triclinic Rb5BiO5 [P1, triclinic] by DFT-r2SCAN -> ΔHf -1.35 eV atom⁻¹
K4Ra2SnAs4 [Cc] by DFT-r2SCAN -> theoretical band gap 0.79 eV
monoclinic lithium metaantimonate (LiSbO3) [C2/m, monoclinic] by DFT-HSE06 -> theoretical direct gap Eg^dir 4.82 eV
rhombohedral AlCrO3 [R32, rhombohedral] by r2SCAN+U -> magnetic moment 0.00 μ_B/atom
tetragonal K2MgH4 [I4/mmm, tetragonal] by DFT-r2SCAN -> volume per atom 15.6 Å3/atom; vs experiment: volume 15.82 Å³/atom (diffraction)
Cr3VS4 [P-1] by r2SCAN linear response, mean field -> Néel temperature in the mean-field approximation (linear response) 722 K
tetragonal Sr2FeOsO6 [I4/m, tetragonal] by DFT-r2SCAN -> magnetic moment 0.00 μ_B/atom
cubic Mg3NF3 [Pm-3m, cubic] by DFT-HSE06 -> magnetic moment 0.00 μ_B/atom
triclinic CrVO3 [P1, triclinic] by r2SCAN+rVV10 -> magnetic moment 0.20 μ_B/atom
Mo2BP [Amm2] by DFT-r2SCAN -> volume per atom 12.3 Å3/atom
γ-lithium metaborate, start: r²SCAN by GW (G₀W₀@r2SCAN) -> theoretical band gap 10.84 eV; vs experiment: LiBO2 (P21/c): optical gap 7.56 eV (vacuum-UV transmission cutoff)
monoclinic C2H4O2SeS [Pc, monoclinic] by r2SCAN+rVV10 -> magnetic moment 0.00 μ_B/atom